Simulation summary

Formula	Symmetry	System	Theory	Remark	Result	experiment
Cu2O	Pn-3m	-	DFT-PBEsol	-	cell volume per atom 13 A^3/atom	volume 12.97 Å³/atom (diffraction)
Lu$_2$Y$_2$N$_3$F$_3$	No. 6	-	DFT-PBE	-	cell volume per atom 15 A^3/atom	-
(001) anhydrite-type NaO$_4$Cl surface	-	film thickness 10.7 Å	DFT-PBEsol	-	surface energy σ 0.1 J/m2	-
Cd$_2$ZnS$_2$Se	No. 119	-	PBE+D3	-	theoretical band-gap energy 1.1 eV	-
Zn$_2$CdMn$_3$Te$_6$	No. 149	-	DFT (LDA)	not the ground state	average DOS within approximately ±0.4 eV of the Fermi level 0.568 states/eV per atom; near-E$_F$ spin polarization -10.31 %; maximum local spin moment 3.862 Bohr magnetons	-
(100) Ga$_2$BAsSb$_2$ surface	No. 44	film thickness 4.0 Å	DFT-r2SCAN	-	EA 3.9 eV	-
Ba$_2$SrO$_3$	No. 164	La replacing Ba (LaBa), La doping level: 12.5%	PBEsol+D3(BJ)	doubtful	net spin magnetization integrated over the cell 0.086 Bohr magnetons; maximum local spin moment 0.013 Bohr magnetons	-
Ta$_5$NbC$_2$N$_4$	No. 44	-	PET-OMat-S (machine-learned potential)	-	polycrystalline transverse sound velocity 3.666 km/s; elastic Debye temperature θ$_D$ 533.2 K	-
PtPdCo$_2$Si$_2$Ge$_2$	No. 6	-	MACE-MPA-0 (machine-learned potential)	-	arithmetic mean of the Voigt and Reuss shear moduli 67.17 GPa; aggregate Young's modulus Y (VRH) 176.9 GPa; maximum zone-centre vibrational frequency of the computational cell 338.4 cm⁻¹; ΔE$_{mix}$ vs. Pm PtPdCo$_2$Si$_4$ and Pm PtPdCo$_2$Ge$_4$ 24.50 meV/atom	-
NiSi	-	(100) film, about 8 Å thick	DFT (LDA)	-	average DOS within approximately ±0.2 eV of the Fermi level 0.520 states/eV per atom	-
Ga2AlP3	P3m1	(11-20) surface, 7.7 Å film	DFT-PBEsol	-	VBM depth below vacuum 5.5 eV	-
GaF3	R-3c	-	DFT-PBE	-	lattice parameter a 5.096 Å; c-axis lattice parameter 13.38 Å	a = 5.012, c = 12.99 Å (293 K, diffraction)
(10$\bar{1}$0) Na$_2$AgSn surface	No. 194	film thickness 8.4 Å	DFT-PBE	-	surface energy σ 0.5 J/m2	-
(101) Th$_2$Al surface	No. 140	film thickness 9.0 Å	r2SCAN+SOC	-	WF 3.2 eV	-
(100) Fe$_3$Al$_2$Si$_3$ surface	No. 2	film thickness 8.4 Å	BLYP	-	net magnetic moment μ 0.2 μB/atom	-
2H epsilon-gallium selenide	-	-	r2SCANh	-	theoretical largest energy gap near the Fermi level 1.770 eV; theoretical HOMO-LUMO gap 1.770 eV	band gap 1.95 eV (epsilon (2H) layered polytype, optical absorption)
La2Ni2In	P4/mbm	-	DFT-PBEsol	-	average DOS within approximately ±0.2 eV of the Fermi level 0.656 states/eV per atom	-
KH$_2$N	No. 138	-	PBEsol+D3	doubtful: it includes the strain energy of another functional's geometry	formation enthalpy -0.6 eV per atom	KH2N (P21/m): formation enthalpy -130 kJ/mol
(11$\bar{2}$0) SnSi$_4$C$_3$Ge$_2$ surface	No. 160	film thickness 5.3 Å	DFT-PBEsol	doubtful: it includes the strain energy of another functional's geometry	surface energy σ 0.9 J/m2	-
Bi$_2$O$_2$Se (bismuth oxyselenide)	No. 139	(101)-oriented surface, film thickness 3.7 Å	DFT (LDA)	-	VBM depth below vacuum 5.4 eV	Bi2O2Se (I4/mmm): ionisation energy 5.1 eV (n-type, valence band level)
PdNi$_3$	No. 47	-	MACE-MPA-0 (machine-learned potential)	-	compression modulus 189 GPa	-
MgCd$_2$Hg$_3$Te$_6$	No. 156	-	PBEsol+D3(BJ)	doubtful: it includes the strain energy of another functional's geometry	formation enthalpy -0.2 eV per atom	-
(100) BaAl$_2$Te$_4$ surface	No. 97	film thickness 4.2 Å	DFT-HSE06	-	theoretical minimum direct band gap 2.974 eV	-
(110) W$_6$C$_5$ surface	No. 12	film thickness 8.7 Å	DFT-PBE	-	surface energy σ 2.2 J/m2	-